crystal; space group; case; method; remark; result; experimental value
AgCu2Al; R3m, No. 160; -; EAM (force field); without LO-TO splitting; top optical phonon 254 cm⁻¹; -
RuO4 (ruthenium tetroxide); C2/c, No. 15; +0.75% (100) biaxial strain; HSEsol; -; calculated band gap 3.5 eV; -
KSrCO3F; P-6m2, No. 187; -2% (0001) biaxial strain; GGA-PBEsol; doubtful; hole mass (harmonic mean over directions) 1.553 m_e; -
CsW2N6; Fd-3m, No. 227; at p = 5 GPa; PET-MAD-S 1.6 (machine-learned potential); -; volume 17 Å³ per atom; -
La3Mn5HfO14; P321, No. 150; -; PBE+U; -; energy of formation -2.8 eV per atom; -
SrTl; Pm-3m, No. 221; +2.4% biaxial strain in (001), no Poisson relaxation; GGA-PBEsol; -; lowest optical phonon at the zone centre (negative if imaginary) 83.54 cm⁻¹; -
cubic vanadium carbide; -; -1% (001) biaxial strain; GFN1-xTB (tight binding); -; volume 9 Å³ per atom; unstrained VC (Fm-3m): volume = 9.14 Å³/atom (diffraction)
thortveitite-type yttrium disilicate; -; ε_[001] = +1%, uniaxial; GGA-PBE; -; "energy relative to the unstrained cell 0.473 meV/atom; uniaxial stress, positive in tension 1.216 GPa"; -